{"compound": "PbZn₃S₄", "space_group": "R3m", "method": "GGA-PBEsol", "average volume per atom [Å³ per atom]": 22.1}
{"compound": "Ba₂SrScO₆", "space_group": "Fm-3m", "method": "OFR2", "average volume per atom [Å³ per atom]": 16.6}
{"compound": "Au₈Ag₃", "space_group": "C2/m", "system": "(001) biaxial strain, ε = +3%", "method": "PET-MAD-S 1.6 (machine-learned potential)", "average volume per atom [Å³ per atom]": 18.0}
{"compound": "SnTiSSe₃", "space_group": "Pm", "method": "rVV10", "average volume per atom [Å³ per atom]": 24.6}
{"compound": "B2 magnesia", "method": "r²SCAN", "average volume per atom [Å³ per atom]": 9.0, "observed": "MgO (Fm-3m): volume 9.35 Å³/atom (300 K, diffraction)"}
{"compound": "PdCu₄Ga", "space_group": "F-43m", "method": "r²SCAN", "average volume per atom [Å³ per atom]": 12.8}
{"compound": "AgBiSiSe₄", "space_group": "I-4", "method": "PET-OMAD-S (machine-learned potential)", "average volume per atom [Å³ per atom]": 26.4}
{"compound": "K₂PdO₂", "space_group": "Immm", "method": "r²SCAN", "average volume per atom [Å³ per atom]": 16.2}